Computed values

[GGA-PBEsol] TeO2 (P2): density = 5.50 g/cm³, energy above competing phases = 29 meV/atom; vs observed: TeO2 (paratellurite, P41212): density = 6 g/cm³ (293 K)
[HSE] Mg10Ni5Sc4O21 (C2/m) (remark: the magnetic order is undecided): magnetic moment = 0.15 μB per atom
[r²SCAN] (102) Cu3Al surface (Pmmn): work function = 4.77 eV
[r2SCAN+rVV10] Ca3Sc8In3S16 (P6_3/mmc): volume = 22.2 Å³ per atom
[r2SCAN+rVV10] CsY18N18 (P4/mmm): bulk modulus = 68 GPa
[r2SCAN+U] (100) Cu3Ge2Ta2O12 surface (Pn-3): surface energy = 1.31 J/m²
[r2SCAN+rVV10] Cs3AuI2 (P-3m1): density = 5.33 g/cm³, cohesive energy = 2.78 eV/atom
[r²SCAN] MgAs2O6 (P4_2/mnm): magnetic moment = 0.00 μB per atom
[r²SCAN] HgZn4Te5 (I-4): volume = 29.8 Å³ per atom
[r²SCAN] (111) Cu7Ag surface (Pmmm): work function = 4.53 eV
[r2SCAN+rVV10] LiInAlSbN4 (Pc): density = 5.28 g/cm³, cohesive energy = 4.26 eV/atom
[r²SCAN] La3Mg3HfNbO12 (Ia-3): volume = 13.6 Å³ per atom
[r²SCAN] rutile VO2: density = 4.72 g/cm³, energy above competing phases = 14 meV/atom, cohesive energy = 6.08 eV/atom, states at Fermi level = 0.43 per eV per atom; vs observed: density = 4.65 g/cm³ (C4 (rutile type)); VO2 (P21/c): cohesive energy = 5.96 eV per atom (heats of formation)
[LDA] Ba3PbSn4O12 (P4mm): magnetic moment = 0.00 μB per atom
[r2SCAN+rVV10] (115) InAlOTe2 surface (Cm) (remark: perhaps lowered by a distortion): surface energy = 0.37 J/m²
[r²SCAN] Fe5Al3 (Im-3m): density = 6.04 g/cm³, energy above competing phases = 101 meV/atom, cohesive energy = 4.40 eV/atom, states at Fermi level = 0.80 per eV per atom
[r²SCAN] (131) CrNiB3 surface (Cmcm): surface energy = 2.01 J/m²
[r²SCAN] Y2Al2C3 (R-3m), neutral aluminum monovacancy, Al-rich: formation energy = 2.03 eV
[r²SCAN] LaSb2 (P4/nmm), no spin: density = 6.81 g/cm³, cohesive energy = 3.90 eV/atom, states at Fermi level = 0.852 per eV per atom
[r2SCAN+U] KSr7Cu4(AsO4)7(SO4) (Pm): formation energy = -2.08 eV per atom
[r2SCAN+rVV10] Gd2MoO6 (C2/c): computed band gap = 2.35 eV; vs observed: band gap = 3.28 eV (powder, absorption edge from reflection spectrum)
[r²SCAN] (0001) LiNi5Sn3 surface (P6_3/mcm), spin-unpolarized: surface energy = 1.06 J/m²
[G0W0 from r2SCAN] CaB4O7 (Pmn2_1): computed excess of the least direct gap over the band gap by G0W0, before the exciton = 0.38 eV
[r²SCAN] KBa3Si5B7O24 (P3): hole self-trapping energy = 0.60 eV, depth of the self-trapped hole's level = 2.75 eV